Computed values

ordered In₀.₅Ga₁.₅O₃ [No. 146], neutral oxygen vacancy (V(O)) (site 2 of 2), 40-atom cell, from the pure elements; DFT-PBE; energy of formation 3.74 eV
ordered Mg₀.₄Zn₀.₆O [No. 160]; MACE-MPA-0+D3(BJ) (machine-learned potential); bulk elastic modulus 133 GPa
Na2MgPb [P63/mmc], neutral Na vacancy, 32-atom cell, from the pure elements; DFT (r2SCAN); energy of formation 0.78 eV
orthorhombic germanium monosulfide, two-dimensional (2D) nanosheet, 2 layers; DFT (LDA); ionization energy 4.81 eV [experiment: GeS (orthorhombic layered, Pnma): ionisation energy = 5.74 eV (XPS)]
VMoN2 [P-6m2], (11-20) surface, 5.6 Å film; DFT (LDA) (remark: doubtful: it includes the strain energy of another functional's geometry); surface energy γ 3.16 J m-2
ordered Sn₀.₂₅Si₀.₇₅ [No. 187], silicon-site indium (In(Si)) (next to 4 Si), 1 in 24; PET-OMAD-S (machine-learned potential); ΔE_sub 0.63 eV
ordered Cd₀.₅Hg₀.₅S₀.₅Se₀.₅ [No. 156], selenium-site iodine (I(Se)), 1 in 9; DFT-PBEsol; ΔE_sub 0.17 eV
FeCoNi₂ (110) surface [No. 47], 6.0 Å film; DFT-PBEsol; work function 5.12 eV
ordered In₀.₄Al₀.₆P (100) surface [No. 44], 8.0 Å film; DFT-PBE; E_vac − E_CBM 4.07 eV
Cu3Au-type NaPb₃ (111) surface, 14.0 Å film; DFT-PBEsol; work function 3.66 eV
zinc-blende aluminum arsenide (110) surface [No. 216], 10.0 Å film; r²SCAN+D3(BJ); E_vac − E_CBM 4.45 eV [experiment: AlAs (F-43m): electron affinity = 3.5 eV (300 K)]
aluminum chloride (AlCl₃) [No. 12], two-dimensional (2D) nanosheet, 2 layers; r²SCAN+D3(BJ); E_vac − E_CBM 2.12 eV
manganese chromite (MnCr₂O₄) [No. 109], neutral oxygen vacancy (V(O)) (site 2 of 2), 28-atom cell; DFT-PBEsol; average nearest-neighbor outward relaxation at the defect site -0.108 Å; maximum change in position of a host atom 0.264 Å
MoVS4 [Pmma]; DFT (r2SCAN); calculated energy band gap 0.00 eV
ordered CaAs₂.₅P₀.₅ [No. 8]; DFT-PBEsol; average volume per atom 21.8 Å^3/atom
ordered Ta₀.₅Nb₀.₅S₂, two-dimensional (2D) nanosheet; DFT (LDA); density of electronic states g(E) within roughly 0.4 eV on either side of the Fermi level 0.637 states/eV per atom
Cs6O2ICl [P-6m2]; DFT-PBE; average volume per atom 41.2 Å^3/atom
AgTcO4 [I41/a]; DFT-PBE; average volume per atom 14.6 Å^3/atom [experiment: volume = 13.84 Å³/atom (100 K, diffraction)]
NaLiGeTeO₆ [No. 146], germanium-site tin (Sn(Ge)), 1 in 4; HSE06@PBE; calculated maximum gap around the Fermi energy 4.846 eV; calculated HOMO-LUMO energy gap ΔEHL 4.846 eV
In4PAs3 [Pmm2]; DFT-PBEsol; E_form -0.19 eV per atom
RhIrO₄ [No. 65]; DFT-PBE; density of electronic states g(E) within roughly 0.2 eV on either side of the Fermi level 0.517 states/eV per atom
MnFe₂ [No. 164]; DFT-PBE; magnetic moment per atom 1.71 Bohr magnetons per atom
InGaAl4P6 [C222]; PBE+D3; direction-averaged hole mass mh (harmonic mean) 0.300 m_e
NiSnSb₂ [No. 160]; DFT-PBE; density of electronic states g(E) within roughly 0.2 eV on either side of the Fermi level 0.692 states/eV per atom; Fermi velocity averaged over the Fermi surface 5.082 10⁵ m/s; Hill shear modulus 7.88 GPa; Young's modulus (Voigt–Reuss–Hill average) 22.47 GPa; elastic modulus C11 67.19 GPa; elastic modulus C12 49.00 GPa
B₄Sb₃As [No. 215]; DFT-PBEsol; E_form 0.31 eV per atom
TiWSi₄ [No. 22], neutral silicon vacancy (V(Si)) (next to 9 Si, 3 Ti and 2 W), 36-atom cell; PW91; density of electronic states g(E) within roughly 0.4 eV on either side of the Fermi level 0.335 states/eV per atom
ordered ZnTe₀.₂₅S₀.₂₅Se₀.₅ [No. 8]; DFT-PBE; direction-averaged hole mass mh (harmonic mean) 0.239 m_e
BaSrHf2Se12, sheet; rVV10; calculated energy band gap 0.00 eV
Bi2O2Te [I4/mmm]; PBE+D3(BJ); average volume per atom 20.4 Å^3/atom
HfZrS4 [C2/m], sheet, 2 layers; PBE+D3(BJ); ionization energy 6.34 eV
WVN₂ (101̄0) surface [No. 164], 9.7 Å film; DFT-PBE; density of electronic states g(E) within roughly 0.2 eV on either side of the Fermi level 0.494 states/eV per atom
trirutile magnesium antimonate (100) surface, 7.1 Å film; MS2; ionization energy 8.39 eV